Calculations on Al₂Cu₂S₃Te in C2 with OFR2 yield a theoretical widest gap near the Fermi level of 1.317 eV and a theoretical gap between filled and empty levels of 1.317 eV.

Experimentally, undoped Zn2GeO4 (R-3) has a band gap of 4.68 eV. With DFT-r2SCAN, we obtain for tin on the germanium site (Sn_Ge) in Zn₂GeO₄ (zinc germanate) in I4₁/amd (1 in 4) (remark: doubtful) a theoretical widest gap near the Fermi level of 1.769 eV.

Calculations on Ge2Si9C in Cm with DD-RSH-CAM yield a theoretical widest gap near the Fermi level of 0.879 eV and a theoretical gap between filled and empty levels of 0.879 eV.

Calculations on phosphorus on the selenium site (P_Se) in Hg₂SeTe₃Zn₂ in R3m (1 in 4) with DFT-HSE06 yield a theoretical widest gap near the Fermi level of 0.510 eV and a theoretical gap between filled and empty levels of 0.000 eV.

With r²SCAN+rVV10, we obtain for tellurium on the selenium site (Te_Se) (site 2 of 3) in HfPt₂S₃Se₃ in P3m1 (1 in 12) a theoretical widest gap near the Fermi level of 0.234 eV and a theoretical gap between filled and empty levels of 0.234 eV.

As measured, undoped Sr2TiO4 (I4/mmm) has a band gap of 3.5 eV (powder, UV-Vis against BaSO4). Calculations on hydrogen on the oxygen site (H_O) (next to 1 Ti) in layered perovskite strontium orthotitanate (1 in 20) with DFT-r2SCAN yield a theoretical widest gap near the Fermi level of 2.764 eV and a theoretical gap between filled and empty levels of 0.000 eV.

Measurements on undoped ZnGeP2 (I-42d) find a band gap of 2.05 eV (experimental pseudodirect gap quoted from Landolt-Börnstein). Calculations on selenium on the germanium site (Se_Ge) in chalcopyrite zinc germanium phosphide (10% Se) with GW (G0W0 from PBEsol) yield a theoretical widest gap near the Fermi level of 0.810 eV and a theoretical gap between filled and empty levels of 0.810 eV.

With DFT (LDA), we obtain for Cl₂Li₅PS₄ in Amm2 a theoretical widest gap near the Fermi level of 2.545 eV and a theoretical gap between filled and empty levels of 2.545 eV.

Calculations on tellurium on the antimony site (Te_Sb) (site 3 of 4) in Al₄CdSSb₄ in R3m (1 in 16) with DFT-HSE06 yield a theoretical widest gap near the Fermi level of 1.280 eV and a theoretical gap between filled and empty levels of 0.000 eV.

Calculations on antimony on the phosphorus site (Sb_P) in H₁₀MgO₁₀P₂ in P1̄ (1 in 4) with HSE06+D3 yield a theoretical widest gap near the Fermi level of 5.521 eV and a theoretical gap between filled and empty levels of 5.521 eV.

Experimentally, undoped ZnTiO3 (R-3) has a band gap of 3.1 eV. With DFT-PBEsol, we obtain for cadmium on the zinc site (Cd_Zn) in LN-type zinc metatitanate (1 in 8) a theoretical widest gap near the Fermi level of 2.866 eV and a theoretical gap between filled and empty levels of 2.866 eV.

In the lab, undoped B3Si (Imma) shows a band gap of 2.0 eV (diffuse reflectance). With DFT-HSE06, we obtain for Hg substituting for B (site 4 of 4) in B3Si in C2/m (1 in 48) (remark: doubtful: the cells may be in different spin or electronic states, so their differences needn't come from the stated change) a theoretical widest gap near the Fermi level of 0.660 eV and a theoretical gap between filled and empty levels of 0.000 eV.